Calculated properties

formula  symmetry  case  theory  remark  result  expt.
monoclinic K6TaNbO16 (potassium tantalum niobium oxide)  C2  -3% biaxial strain in the (001) plane  DFT-PBE  -  average volume per atom 15.5 A^3/atom  -
rhombohedral ScAl3O6 (scandium aluminum oxide)  R-3  -  DFT-PBEsol  -  lowest q = 0 optical phonon frequency ν_opt (minus sign if imaginary) 218.2 cm^-1; relative permittivity εr (electronic contribution, averaged over directions) 3.533  -
tetragonal AuAlO2 (gold aluminum oxide)  P4/mmm  -  PBE+D3(BJ)  doubtful  density of states within about 0.2 eV of the Fermi energy 0.305 states/eV per atom  -
orthorhombic FeNiB (iron nickel boride)  Fmmm  -  PW91  -  total magnetic moment per atom 0.62 μB per atom  -
rhombohedral Be3CdS2Te2  R3m  on the lattice of Be3ZnS2Te2  DFT-PBE  -  Hill-averaged shear modulus GH 33.07 GPa; modulus of elasticity (Hill average) 87.01 GPa; elastic modulus C11 124.4 GPa; elastic modulus C12 52.49 GPa; elastic modulus C13 49.88 GPa  -
ScB4N5  R3m  on the lattice of AlB4N5  DFT-PBE  -  calculated minimum vertical band gap 2.573 eV  -
tetragonal Rh-Cd compound RhCd2  P4/mmm  -0.8% biaxial strain in the (001) plane  DFT-PBEsol  -  lowest q = 0 optical phonon frequency ν_opt (minus sign if imaginary) 81.96 cm^-1  -
hexagonal BaMoS3 (barium molybdenum sulfide)  P63/mmc  +1.6% biaxial strain in the (11-20) plane  SevenNet-l3i5 (machine-learned potential)  -  energy relative to the unstrained structure 2.884 meV per atom; average of the two in-plane principal stresses (tension taken as positive) 1.207 GPa  -
CuPt-ordered InGaP2  R3m  -  DFT (LDA)  -  average volume per atom 22.5 A^3/atom  -
Mo2SeS3  -  sheet, +1.6% uniaxial strain along a shortest lattice vector  DFT (r2SCAN)  -  electron affinity 4.16 eV  -
Ga2AlAs2Sb  I-4m2  +0.5% biaxial strain in the (001) plane  DFT-PBE  -  strain along the (001) plane normal -0.461 %  -
hexagonal Zn2AsI  P-6m2  at 0.5 GPa  DFT-PBEsol  -  lowest q = 0 optical phonon frequency ν_opt (minus sign if imaginary) 10.91 cm^-1  -
rhombohedral PbMgS2 (lead magnesium sulfide)  R-3m  -  DFT-PBE  -  directionally averaged hole effective mass (harmonic mean) 0.337 m_e  -
tetragonal strontium dicarbide  I4/mmm  -  DFT (r2SCAN)  -  lowest q = 0 optical phonon frequency ν_opt (minus sign if imaginary) 197.8 cm^-1  -
trigonal Pb4ZnSnTe6 (lead zinc tin telluride)  P-3m1  -  DFT-PBE  without LO-TO splitting  highest Γ-point phonon frequency 125 cm^-1  -
rutile TiO2  P42/mnm  +1.2% biaxial strain in the (110) plane  HSEsol  -  calculated energy band gap 3.18 eV  unstrained TiO2 (rutile, P42/mnm): band gap = 3.0 eV
tetragonal lithium calcium silicate  I-42m  at 5 GPa  rigid-ion Morse (force field)  -  average volume per atom 10.0 A^3/atom  Li2CaSiO4 (I-42m) at ambient pressure: volume = 10.33 Å³/atom (diffraction)
trigonal ScTaS2 (scandium tantalum sulfide)  P-3m1  -  DFT-PBE  -  ΔHf -1.27 eV atom⁻¹  -
monoclinic NbWS3Se  C2/m  +1.5% biaxial strain in the (100) plane  PBE+D3(BJ)  -  a 24.88 Å; length of lattice vector b 3.308 Å; unit-cell parameter c 5.733 Å; mass density 6.527 g cm⁻³; mean nearest-neighbour (NN) spacing 2.449 Å; shortest Se–neighbor distance in the first coordination shell 2.552 Å  -
GeSi5C6  P31m  +1% biaxial strain in the (10-10) plane, other dimensions held  DFT-PBE  -  calculated minimum vertical band gap 2.340 eV  -
rhombohedral K2Li2AsBr  R3m  -  DFT-PBEsol  -  average volume per atom 32.6 A^3/atom  -
tetragonal CuSnO2 (copper tin oxide)  P4mm  -  DFT (r2SCAN)  -  density of states within about 0.2 eV of the Fermi energy 0.392 states/eV per atom; ⟨vF⟩ 3.689 10⁵ m/s  -
orthorhombic HfZrSi2O8  Pmm2  at 7.5 GPa  DFT-PBEsol  -  average volume per atom 9.6 A^3/atom  -
zinc-blende gallium(III) nitride  -  +1.5% uniaxial strain along [111]  DFT (LDA)  -  average volume per atom 11.3 A^3/atom  unstrained GaN (P63mc): volume = 11.52 Å³/atom (diffraction)